compound	symmetry	system	theory	remark	atomic volume [A^3/atom]	measured
calcium disulfide (CaS2)	Immm	-	PBEsol	-	22.6	-
Ti2NSb	P6_3/mmc	-	PBEsol	-	14.2	-
magnesium molybdate (MgMoO4)	P2_1/c	-	HSE06	-	26.5	MgMoO4 (C2/m): volume 13.23 Å³/atom (293 K, diffraction)
Cs3F2I	P-3m1	-	SevenNet-0+D3(BJ) (machine-learned potential)	-	35.2	-
Mg3ZnO4	P4/nmm	(001) plane strained biaxially by -1.5%	r2SCAN	-	9.2	-
Ba2TlSbO6	I4/m	at p = 8 GPa	r2SCAN	-	14.2	-
CsYHgBr6	P312	-	r2SCAN	-	41.6	-
Ca2C3	Pnnm	-	MACE-MPA-0+D3(BJ) (machine-learned potential)	-	16.3	-
niobium ditelluride (NbTe2)	R3m	-	rVV10	-	28.0	NbTe2 (C2/m): volume 26.20 Å³/atom (diffraction)
Cu2Al	P-3m1	-	r2SCAN+SOC	-	12.3	-
In3GaTeSe3	Pm	-	LDA	doubtful: it relaxed to a cell whose proportions differ from the given one's by over 8%	25.1	-
In3Ga5P2As6	R3m	(0001) plane strained biaxially by +0.8%	MACE-MPA-0+D3(BJ) (machine-learned potential)	-	24.6	-